Task: estimate the GGA-PBEsol result for fcc iridium.
Answer: bulk modulus B 389 GPa
As measured, Ir (Fm-3m) has a bulk modulus of 360 GPa (fcc, powder, 298 K, XRD compression EoS fit).

Q: What does r²SCAN give for LiNiP<sub>2</sub>O<sub>7</sub> [No. 5] (+1.6% biaxial strain parallel to (100), zero out-of-plane strain)?
A: The DOS within ~0.4 eV of E<sub>F</sub> is 0.321 states/eV per atom, the spin polarization ratio near the Fermi energy is 13.75 %, the highest spin moment of any atom is 1.065 μ_B, the E(ε) − E(0) is 4.440 meV per atom and the mean in-plane normal stress in the tension-positive convention is 4.110 GPa.

Q: What does B3LYP give for PbZrO<sub>3</sub> (lead zirconium oxide) [No. 221] (in the unit cell of PbTiO<sub>3</sub>)?
A: The computed smallest direct gap is 3.994 eV.

Task: estimate the GGA-PBE result for Ti<sub>2</sub>RuFe [No. 123].
Answer: formation enthalpy -0.58 eV/atom

Q: What does rev-vdW-DF2 give for PbS (lead sulphide) [No. 194] (starting prototype: NiAs)?
A: The bulk modulus B is 55 GPa.
When PbS (galena, Fm-3m) is measured, the bulk modulus is 58.6 GPa (298 K, adiabatic, from single-crystal constants).

Q: What does SevenNet-l3i5 (machine-learned potential) give for LiAu2 [P-3m1] (+1.2% biaxial strain in the (0001) plane)?
A: The atomic volume is 17.0 Å³ per atom.

Task: estimate the GGA-PBEsol result for orthorhombic magnesium silicon nitride (biaxially strained by +1.2% in the (010) plane).
Answer: E(ε) − E(0) 2.678 meV per atom and mean in-plane normal stress in the tension-positive convention 3.365 GPa

Q: What does PET-MAD-S 1.6 (machine-learned potential) give for Na<sub>3</sub>Cl<sub>2</sub>I [No. 164] (remark: without LO-TO splitting)?
A: The highest optical phonon frequency at Γ is 214 cm^-1.

Q: What does PBEsol+SOC give for ZrO<sub>2</sub> (zirconium oxide) [No. 137]?
A: The atomic volume is 11.1 Å³ per atom.
Experimentally, it has a volume of 11.13 Å³/atom (diffraction).

Q: What does GGA-PBEsol give for CuSbTe<sub>2</sub> (copper antimony ditelluride) [No. 115]?
A: The density ρ is 5.714 g/cc, the average nearest-neighbor distance is 2.657 Å, the a is 4.434 Å, the c-axis length is 6.511 Å and the average nearest-neighbor distance at the 4-coordinate Sb site is 2.987 Å.

Q: What does GGA-PBE give for Pb<sub>3</sub>HgMgTe<sub>5</sub> [No. 160] (uniaxially strained by +2.4% along [0001])?
A: The a is 4.473 Å, the c-axis length is 56.53 Å, the density ρ is 7.550 g/cc, the average nearest-neighbor distance is 3.148 Å, the shortest Pb nearest-neighbour distance is 3.241 Å and the maximum distance from Pb to its first-shell neighbors is 3.320 Å.

Task: estimate the GGA-PBEsol result for Li<sub>2</sub>CaSrH<sub>6</sub> [No. 123].
Answer: wavenumber of the lowest-lying optical phonon at the Brillouin zone centre (negative if imaginary) 103.0 cm^-1

Q: What does PBE+D3 give for CaMg<sub>2</sub>Sb<sub>2</sub> [No. 164] (uniaxially strained by -1.2% along [1-100])?
A: The atomic volume is 28.4 Å³ per atom.
Measurements on unstrained CaMg2Sb2 (P-3m1) find a volume of 28.51 Å³/atom (diffraction).

Q: What does GGA-PBEsol give for Ta<sub>5</sub>Ge<sub>3</sub> [No. 140] (uniaxially strained by +1% along [110])?
A: The DOS within ~0.4 eV of E<sub>F</sub> is 0.385 states/eV per atom.

Task: estimate the r²SCAN result for WCrO<sub>4</sub> [No. 113] (biaxially strained by +3% in the (110) plane).
Answer: magnetization M 0.00 μB/atom

Q: What does WC give for CoNi<sub>3</sub>Si<sub>4</sub> [No. 6] (at 4 gigapascals)?
A: The computed VBM–CBM gap is 0.00 eV.